[DFT (PBE)] HfZrNb2O8 [P2/m, no. 10], under uniaxial strain of +1.5% in the [010] direction: longest distance from Nb to its first shell of neighbours = 2.190 Å, mean transverse strain = -0.577 %
[EAM (force field)] TaFe2 [Fd-3m, no. 227]: bulk modulus = 224 GPa
[r²SCAN+rVV10] Ti3VC2N2 [Cm, no. 8] (remark: doubtful: it includes the strain energy of another functional's geometry): energy of formation = -1.43 eV per atom
[DFT (PBE)] HfNbN2 [P-6, no. 174]: density = 10.24 g/cm³, mean distance to the nearest neighbour = 2.131 Å, lattice constant a = 5.317 Å, lattice constant c = 5.949 Å, mean distance from the Nb site to its first shell of neighbours = 2.165 Å
[DFT (PBE)] tetrairon nitride [Pm-3m, no. 221], under uniaxial strain of -0.5% in the [001] direction: density of states within about 0.2 eV of the Fermi level = 0.871 states/eV per atom, spin polarisation near the Fermi level = -66.18 %, largest spin moment on one atom = 2.943 μB [observed: unstrained Fe4N (perovskite type, Pm-3m): ordered moment = 2 μB (for Fe, Fe(f) site)]
[r2SCAN meta-GGA] MgAg2Al [Fm-3m, no. 225], constrained to the MgAg2Cd lattice: density of states within about 0.2 eV of the Fermi level = 0.210 states/eV per atom, mean Fermi velocity = 13.49 10⁵ m/s
[DFT-LDA] zinc blende boron phosphide [F-43m, no. 216]: volume = 11.3 Å³ per atom [observed: volume = 11.68 Å³/atom (diffraction)]
[PBE+D3(BJ)] ordered W0.5Mo0.5S2 [P-6m2, no. 187], ε_biax = -2% in the (0001) plane (remark: without LO-TO splitting): top optical phonon = 475 cm⁻¹
[r2SCAN meta-GGA] hcp Pd [P63/mmc], -1% biaxial strain in the (10-10) plane: lowest optical phonon at the zone centre (negative if imaginary) = 57.86 cm⁻¹
[DFT (PBEsol)] PbAs [P-6m2, no. 187] (remark: without LO-TO splitting): top optical phonon = 76 cm⁻¹
[HSE06 hybrid DFT] CuAu-ordered GaP0.5As0.5: calculated band gap = 1.70 eV [observed: GaP0.5As0.5 (alloy, F-43m): band gap = 2.05 eV]
[DFT (PBE)] Ga4PAsSb2 [Cm, no. 8]: energy of formation = -0.23 eV per atom
[DFT (PBEsol)] magnesium oxide [Fm-3m, no. 225]: energy of formation = -2.77 eV per atom [observed: formation enthalpy = -601.7 kJ/mol (NaCl type, 298 K)]
[DFT (PBE)] Mg4As2O9 [P-3c1, no. 165], P-3c1 ordering, 50% unlike pairs: volume = 10.2 Å³ per atom
[DFT (PBE)] AgInSe2 [P4/mmm]: volume = 23.0 Å³ per atom [observed: AgInSe2 (I-42d): volume = 27.00 Å³/atom (diffraction)]
[DFT (PBE)] NbZrWN3 [I4mm, no. 107]: density of states within about 0.4 eV of the Fermi level = 0.492 states/eV per atom
[DFT-LDA] divanadium nitride [I41/amd, no. 141]: lowest optical phonon at the zone centre (negative if imaginary) = 177.3 cm⁻¹
[PBE+U] NaLi2VF8 [Cmcm, no. 63]: energy of formation = -2.95 eV per atom
[SevenNet-l3i5 (machine-learned potential)] Zn2SnGeO6 [R3, no. 146]: bulk modulus = 179 GPa
[DFT (PBE)] Ta6AgAl [Pm-3, no. 200], ε_biax = +0.75% in the (001) plane: density of states within about 0.2 eV of the Fermi level = 1.357 states/eV per atom
[PET-OMAD-S (machine-learned potential)] paraelectric lithium niobate [R-3c, no. 167], ε_biax = -1% in the (11-20) plane: volume = 10.4 Å³ per atom [observed: unstrained LiNbO3 (R-3c): volume = 10.29 Å³/atom (diffraction)]
[PET-OMAD-S (machine-learned potential)] Ca4Bi2O [I4/mmm]: shear modulus (Hill average) = 30.34 GPa, Young's modulus (Hill average) = 74.80 GPa, elastic constant C11 = 91.18 GPa, elastic constant C12 = 31.35 GPa, elastic constant C13 = 22.71 GPa, elastic constant C33 = 84.78 GPa
[r2SCAN meta-GGA] rutile (titanium dioxide): lowest optical phonon at the zone centre (negative if imaginary) = 77.78 cm⁻¹
[DFT (PBEsol)] Ge6STe5 [P1], +1% biaxial strain in the (001) plane: hole mass (harmonic mean over directions) = 0.170 m_e
[revPBE+D3(BJ)] Li2PNO2 [Cmc21]: hole mass (harmonic mean over directions) = 4.787 m_e
[DFT (PBE)] germanium dioxide [C2/c, no. 15]: calculated smallest direct gap = 3.244 eV [observed: GeO2 (rutile, P42/mnm): band gap = 4.68 eV (10 K, optical absorption)]
[DFT (PBE)] Ge3Sb4 [P63/m, no. 176]: density = 4.845 g/cm³, mean distance to the nearest neighbour = 2.740 Å, lattice constant a = 11.24 Å, lattice constant c = 4.415 Å, mean distance from the Sb site to its 3 nearest neighbours = 2.754 Å
[PET-OMat-S (machine-learned potential)] lithium nickel vanadate [Cmcm, no. 63], +3.6% [010]/[100] shear strain: energy relative to the unstrained cell = 2.115 meV/atom, shear stress = 1.718 GPa
[DFT (PBEsol)] BaAl2SnO6 [R32, no. 155], at 3 gigapascals (remark: doubtful: the gap is so narrow that the bands may be inverted): mean electron mass = 0.17 electron masses
[SCAN] PbGdV2O5 [P4/mmm]: density of states within about 0.2 eV of the Fermi level = 0.503 states/eV per atom, spin polarisation near the Fermi level = 80.59 %, largest spin moment on one atom = 6.843 μB
[r²SCAN+D3(BJ)] phosphorus tribromide [P63, no. 173], ε_biax = +0.5% in the (0001) plane: lattice constant a = 6.681 Å, lattice constant c = 6.932 Å, density = 3.355 g/cm³, mean distance to the nearest neighbour = 2.238 Å, shortest distance from Br to its first shell of neighbours = 2.238 Å, longest distance from Br to its first shell of neighbours = 2.238 Å [observed: unstrained PBr3 (Pnma): density = 3.47 g/cm³ (from unit cell)]
[DFT (PBEsol)] W3CrO12 [P4, no. 75], constrained to the W3MoO12 lattice (remark: doubtful): calculated band gap = 0.00 eV